Li3Mn3Sn2 in Cmmm by r2SCAN meta-GGA -> bulk elastic modulus 51 GPa
RhH3 in Cmcm by r2SCAN+rVV10 -> bulk elastic modulus 62 GPa
Lu3MgCu4Sn4 in P-43m by r2SCAN meta-GGA -> bulk elastic modulus 84 GPa
SnNb2O4 in R3m by r2SCAN+rVV10 -> bulk elastic modulus 60 GPa
Ni2BeSi3 in P-4m2 by r2SCAN meta-GGA -> bulk elastic modulus 167 GPa
YLF (LiYF4) by r2SCAN meta-GGA -> bulk elastic modulus 87 GPa [experiment: bulk modulus = 81 GPa (Voigt average of ultrasonic elastic constants)]
NaInSb4 in Pnma by r2SCAN meta-GGA -> bulk elastic modulus 22 GPa
In7As5S3 in P3m1 by r2SCAN+rVV10 -> bulk elastic modulus 44 GPa
Ag2Zn2Fe(PO4)3 in P2_1 by r2SCAN+U -> bulk elastic modulus 55 GPa
K4AgTe3 in I4/mcm by r2SCAN+rVV10 -> bulk elastic modulus 25 GPa
La3Mg2As2S2 in R-3m by r2SCAN+rVV10 -> bulk elastic modulus 76 GPa
Rb2NpO4 in I4/mmm by r2SCAN+U -> bulk elastic modulus 57 GPa